{"compound": "SnSi6C", "space_group": "Pm, no. 6", "system": "under biaxial strain of -2.25% in the (100) plane", "method": "GFN1-xTB (tight binding)", "remark": "without LO-TO splitting", "ω_max(Γ) [cm-1]": 629}
{"compound": "W3VC4", "space_group": "Cmm2", "method": "PET-MAD-S 1.6 (machine-learned potential)", "remark": "without LO-TO splitting", "ω_max(Γ) [cm-1]": 676}
{"compound": "BiSbSSe2", "space_group": "P3m1, no. 156", "method": "optPBE-vdW", "remark": "without LO-TO splitting", "ω_max(Γ) [cm-1]": 217}
{"compound": "MgCd2S2Te", "space_group": "P3m1", "system": "at 3 GPa", "method": "HISS", "remark": "without LO-TO splitting", "ω_max(Γ) [cm-1]": 330}
{"compound": "Na2LaBiS4", "space_group": "P2/m, no. 10", "system": "uniaxial strain ∥ [100]: +0.5%", "method": "r2SCAN", "remark": "without LO-TO splitting", "ω_max(Γ) [cm-1]": 264}
{"compound": "Ca2Au2SeTeF2", "space_group": "P4mm", "system": "on the lattice of Ca2Ag2SeTeF2", "method": "r2SCAN", "remark": "without LO-TO splitting", "ω_max(Γ) [cm-1]": 291}
{"compound": "Cu2SnTe3", "space_group": "Imm2, no. 44", "system": "+3% biaxial strain in (010), no Poisson relaxation", "method": "PET-OMAD-S (machine-learned potential)", "remark": "without LO-TO splitting", "ω_max(Γ) [cm-1]": 165}
{"compound": "8H-ZnS", "space_group": "P63mc", "system": "at 3 GPa", "method": "PBEsol", "remark": "without LO-TO splitting", "ω_max(Γ) [cm-1]": 353, "observed": "ZnS (F-43m) at ambient pressure: highest zone-centre phonon = 277 cm⁻¹ (Raman scattering at room temperature)"}
{"compound": "In3Ga2P4As", "space_group": "Imm2, no. 44", "system": "under biaxial strain of -1% in the (001) plane", "method": "HSE06", "remark": "without LO-TO splitting", "ω_max(Γ) [cm-1]": 362}
{"compound": "Ta2AlCo5", "space_group": "C222, no. 21", "method": "r2SCAN", "remark": "without LO-TO splitting", "ω_max(Γ) [cm-1]": 380}
{"compound": "Ag2InAlS2Se2", "space_group": "P1, no. 1", "method": "PBEsol", "remark": "without LO-TO splitting", "ω_max(Γ) [cm-1]": 415}
{"compound": "YWF6", "space_group": "Fm-3m, no. 225", "method": "PBEsol", "remark": "without LO-TO splitting", "ω_max(Γ) [cm-1]": 597}
{"compound": "PtInF6", "space_group": "C2/m, no. 12", "method": "rVV10", "remark": "without LO-TO splitting", "ω_max(Γ) [cm-1]": 496}
{"compound": "YOsGe3", "space_group": "I4mm, no. 107", "method": "PBEsol", "remark": "without LO-TO splitting", "ω_max(Γ) [cm-1]": 293}
{"compound": "Ir2AuZn4", "space_group": "Cmmm, no. 65", "method": "SevenNet-l3i5 (machine-learned potential)", "remark": "without LO-TO splitting", "ω_max(Γ) [cm-1]": 225}
{"compound": "SrPtGe3", "space_group": "I4mm, no. 107", "system": "at the lattice parameters of SrNiGe3", "method": "r2SCAN", "remark": "without LO-TO splitting", "ω_max(Γ) [cm-1]": 260}
{"compound": "SrBiAsO6", "space_group": "P312, no. 149", "system": "+2.4% biaxial strain in (0001), no Poisson relaxation", "method": "r2SCAN", "remark": "without LO-TO splitting", "ω_max(Γ) [cm-1]": 638}
{"compound": "Hf3SnO8", "space_group": "I-42m, no. 121", "system": "+3.6% biaxial strain in (001), no Poisson relaxation", "method": "r2SCAN+D3(BJ)-ATM", "remark": "without LO-TO splitting", "ω_max(Γ) [cm-1]": 671}
{"compound": "RuSn2", "space_group": "I4/mcm, no. 140", "system": "under biaxial strain of -2% in the (110) plane", "method": "PET-OMAD-S (machine-learned potential)", "remark": "without LO-TO splitting", "ω_max(Γ) [cm-1]": 250}
{"compound": "K2GeH6", "space_group": "Fm-3m, no. 225", "method": "LDA", "remark": "without LO-TO splitting", "ω_max(Γ) [cm-1]": 1640}
{"compound": "B19 MoRh", "space_group": "Pmma, no. 51", "system": "uniaxial strain ∥ [010]: +1.2%", "method": "r2SCAN", "remark": "without LO-TO splitting", "ω_max(Γ) [cm-1]": 217}
{"compound": "InB4N5", "space_group": "Imm2, no. 44", "system": "1.5 GPa", "method": "r2SCAN", "remark": "without LO-TO splitting", "ω_max(Γ) [cm-1]": 1136}
{"compound": "GeSbTe3", "space_group": "P2_1/m, no. 11", "system": "2 GPa", "method": "LDA", "remark": "without LO-TO splitting", "ω_max(Γ) [cm-1]": 189}
{"compound": "Al2CO", "space_group": "P-4m2, no. 115", "method": "MACE-MPA-0 (machine-learned potential)", "remark": "without LO-TO splitting", "ω_max(Γ) [cm-1]": 774}